FePrGe4 (#51) / GGA-PBE / enthalpy of formation -0.26 eV atom⁻¹
monoclinic Na2CO3 / SevenNet-l3i5+D3(BJ) (machine-learned potential) / mean atomic volume 11.4 Å^3/atom; vs expt.: volume 11.56 Å³/atom (295 K, diffraction)
SnGaAg6 (#25) / WC / electronic density of states near the Fermi level (within about 0.2 eV) 0.268 states/eV per atom
Ni2TaHf2Si3 (#8) / GGA-PBEsol / unit-cell parameter a 9.584 Å / lattice parameter b 3.779 Å / unit-cell edge length c 12.72 Å / calculated density 10.66 g/cc / mean distance to the closest neighbouring atom 2.406 Å / lattice angle β of the conventional cell 90.36 deg
GaSc2N3 (#164) / GGA-PBEsol / mean atomic volume 10.6 Å^3/atom
Zr3S (#182) / RPBE (remark: doubtful: it includes the strain energy of another functional's geometry) / enthalpy of formation -0.72 eV atom⁻¹
YAlGa2N4 (I-4) / optB88-vdW / computed energy band gap 2.05 eV
SiGe7 (#38) / r²SCAN / unit-cell parameter a 3.986 Å / lattice parameter b 9.794 Å / unit-cell edge length c 9.740 Å / calculated density 4.686 g/cc / mean distance to the closest neighbouring atom 2.429 Å
Al2Ga4ScYN8 (#119) / PET-OMat-S (machine-learned potential) / mean atomic volume 12.6 Å^3/atom
VTi3Si8 (#21), +2% (001) biaxial strain, out-of-plane dimension fixed / DFT-LDA / computed energy band gap 0.00 eV
Ti2ZrHfBa4O12 (#38), under biaxial strain of +2% in the (100) plane / PET-OMat-S (machine-learned potential) / E_strained − E_unstrained 8.379 meV per atom / avg. in-plane stress (+ = tension) 4.398 GPa
Cu2CN2 (#139), -2.25% (100) biaxial strain, out-of-plane dimension fixed / WC / E_strained − E_unstrained 12.94 meV per atom / avg. in-plane stress (+ = tension) -7.270 GPa
ScGaN2 (P3m1) / GGA-PBE / mean atomic volume 13.3 Å^3/atom
TiSiO4 (#65), in the unit cell of GeSiO4 / SevenNet-l3i5 (machine-learned potential) / incompressibility 307 GPa
Sn8Ge7C (#216) / PET-OMat-S (machine-learned potential) (remark: without LO-TO splitting) / top zone-centre optical mode 406 cm^-1
berlinite (AlPO4), under biaxial strain of -0.8% in the (11-20) plane / r²SCAN / unit-cell parameter a 4.925 Å / unit-cell edge length c 10.88 Å / calculated density 2.644 g/cc / minimum first-shell distance around Al 1.734 Å / longest Al–X distance (X = first-shell neighbor) 1.742 Å; vs expt.: unstrained AlPO4 (berlinite (α-quartz type), P3121): density 2.618 g/cm³ (298 K, X-ray diffraction); unstrained AlPO4 (berlinite, P3121): a = 4.942 Å (298 K, X-ray diffraction)
NbMoN2 (#156), at a pressure of 10 GPa / r²SCAN (remark: doubtful: two programs disagree under PBEsol) / unit-cell edge length c 18.01 Å
cubic perovskite TiPbO3 / GGA-PBE / calculated density 8.075 g/cc / mean distance to the closest neighbouring atom 2.147 Å / unit-cell parameter a 3.965 Å / mean Ti-site bond distance (CN = 6) 1.982 Å; vs expt.: a = 3.961 Å (cubic perovskite); TiPbO3 (P4mm): density 7.78 g/cm³ (ceramic)
SnHfSr2O6 (#87), -2% [110] uniaxial strain / vdW-DF / computed energy band gap 4.04 eV
SnGeSi2O8 (Imm2), +1% uniaxial strain along [010] / optB88-vdW / orientationally averaged effective hole mass (harmonic average) 1.503 m₀ / E_strained − E_unstrained 1.093 meV per atom / uniaxial stress (tension positive) 3.590 GPa
V2InAgO6 (#123), at a pressure of 4 GPa / GGA-PBE (remark: doubtful) / largest atomic spin magnetic moment 0.263 μ_B
Zr2AlKO6 (#38), initial space group Cm / GGA-PBEsol / mean atomic volume 18.0 Å^3/atom
cubic Rh2NiO4 / DFT-LDA (remark: not the ground state) / electronic density of states near the Fermi level (within about 0.4 eV) 0.771 states/eV per atom / largest atomic spin magnetic moment 1.198 μ_B
GaIn2LuO6 (#187) / MACE-MPA-0 (machine-learned potential) / lowest zone-centre optic mode frequency (negative when imaginary) 59.54 cm^-1
akimotoite (MgSiO3) (R-3) / PET-OMat-S (machine-learned potential) / structural energy difference relative to the P21/c form 112.3 meV per atom
SiC (#156), under biaxial strain of +1.2% in the (10-10) plane / GFN1-xTB (tight binding) / E_strained − E_unstrained 4.528 meV per atom / avg. in-plane stress (+ = tension) 5.270 GPa
GaTa2C MAX phase (#194) / AM05 / mean atomic volume 14.0 Å^3/atom
TiN (#225), in the unit cell of HfN / GGA-PBEsol / electronic density of states near the Fermi level (within about 0.2 eV) 0.540 states/eV per atom / average Fermi velocity 5.838 10⁵ m/s
Cu2Ru4Ta3Ti3 (#164), under biaxial strain of +2.4% in the (0001) plane / GGA-PBE (remark: doubtful: the average over energy may be far from the value at the Fermi level itself, and can even change the other way) / electronic density of states near the Fermi level (within about 0.4 eV) 0.666 states/eV per atom
CdCoO2 (P-4m2) / GGA-PBEsol (remark: not the ground state) / calculated density 6.287 g/cc / mean distance to the closest neighbouring atom 2.001 Å / unit-cell parameter a 3.408 Å / unit-cell edge length c 4.625 Å / mean Co-site bond distance (CN = 4) 1.934 Å
VMnAsP (#156) / GGA-PBEsol / net magnetization 0.40 μ_B/atom
CdSO4 (Cmcm) / GGA-PBE / enthalpy of formation -1.25 eV atom⁻¹; vs expt.: CdSO4 (Pmn21): formation enthalpy -926.17 kJ/mol, or -1.5999 eV/atom (298 K)